DFT results

TaBa$_{2}$TlO$_{6}$ (space group Fm$\bar{3}$m, No. 225) / r2SCAN / net magnetic moment μ 0.0 μ_B/atom
Ti$_{2}$CN (space group R$\bar{3}$m, No. 166) / PBE / net magnetic moment μ 0.0 μ_B/atom
FeLiRb$_{2}$O$_{4}$ (space group C2, No. 5) / PBE / net magnetic moment μ 0.0 μ_B/atom
ReMn$_{3}$O$_{6}$ (space group P2$_{1}$/c, No. 14) / r²SCAN+U / net magnetic moment μ 0.0 μ_B/atom
W2CrReB4 (space group Pmm2) / r2SCAN / net magnetic moment μ 0.0 μ_B/atom
Ag6V2F9 (space group C2/c) / r2SCAN (remark: the magnetic order is undecided) / net magnetic moment μ 0.2 μ_B/atom
Ni$_{2}$CoO$_{5}$B (space group P2/m, No. 10) / r2SCAN / net magnetic moment μ 0.0 μ_B/atom
GaMgLiH$_{6}$ (space group P2/c, No. 13) / r2SCAN / net magnetic moment μ 0.0 μ_B/atom
CdAs$_{2}$O$_{6}$ (space group P$\bar{3}$1m, No. 162) / r²SCANh / net magnetic moment μ 0.0 μ_B/atom
SnBi$_{2}$O$_{5}$ (space group C2/c, No. 15) / r2SCAN / net magnetic moment μ 0.0 μ_B/atom
Ni2PrGe2 (space group #129) / PBE (remark: 4f moments left out) / net magnetic moment μ 0.0 μ_B/atom
BaB$_{2}$F$_{8}$ (space group P422, No. 89) / r2SCAN / net magnetic moment μ 0.0 μ_B/atom
CoMnLiSi (space group F$\bar{4}$3m, No. 216) / PBE / net magnetic moment μ 0.8 μ_B/atom
RuFeSr$_{2}$O$_{4}$ (space group I4/mmm, No. 139) / r2SCAN / net magnetic moment μ 0.0 μ_B/atom
Rh$_{3}$GdC (space group Pm$\bar{3}$m, No. 221) / r2SCAN / net magnetic moment μ 0.0 μ_B/atom; vs measured: saturation moment per atom 1.402 μB (cubic perovskite, powder, in a saturating field, SQUID magnetometry)
ScCrF6 (space group Fm-3m) / r2SCAN / net magnetic moment μ 0.0 μ_B/atom
AlPt$_{2}$NaO$_{6}$ (space group C2, No. 5) / r²SCAN+rVV10 / net magnetic moment μ 0.0 μ_B/atom
Sn$_{5}$La$_{2}$ (space group Cmmm, No. 65) / r2SCAN / net magnetic moment μ 0.0 μ_B/atom
W$_{3}$TaB$_{2}$ (space group Fmm2, No. 42) / r2SCAN / net magnetic moment μ 0.0 μ_B/atom
Cu$_{2}$Sr$_{5}$F$_{12}$ (space group C2/m, No. 12) / r²SCAN+rVV10 / net magnetic moment μ 0.0 μ_B/atom
Co$_{2}$ScSi$_{2}$ (space group Pbcm, No. 57) / r2SCAN / net magnetic moment μ 0.0 μ_B/atom
NiAs-type LaI / r²SCAN+rVV10 / net magnetic moment μ 0.0 μ_B/atom
barium monoferrite (BaFe2S4) (space group I4/m) / r²SCAN+rVV10 / net magnetic moment μ 0.0 μ_B/atom
Zr$_{2}$KGe$_{2}$Te$_{2}$ (space group I4/mmm, No. 139) / r2SCAN / net magnetic moment μ 0.0 μ_B/atom
SnPtMnLi (space group F$\bar{4}$3m, No. 216) / r2SCAN / net magnetic moment μ 1.0 μ_B/atom
CrCuS$_{2}$ (space group R3m, No. 160) / PBEsol / net magnetic moment μ 0.0 μ_B/atom
NaPb3 (space group P63/mmc) / LDA / net magnetic moment μ 0.0 μ_B/atom
CrO$_{2}$ (space group I$\bar{4}$2d, No. 122) / r²SCAN+rVV10 / net magnetic moment μ 0.7 μ_B/atom; vs measured: CrO2 (P42/mnm): saturation moment per atom 0.67 μB (approximate)
Cr2VO6 (space group Fdd2) / r²SCAN+U / net magnetic moment μ 0.6 μ_B/atom
NaIn(TeO3)2 (space group Pbca) / r²SCAN+rVV10 / net magnetic moment μ 0.0 μ_B/atom
YNiBC (space group P4/nmm) / PBE / net magnetic moment μ 0.0 μ_B/atom
BiLi$_{2}$Rb (space group Fm$\bar{3}$m, No. 225) / r2SCAN / net magnetic moment μ 0.0 μ_B/atom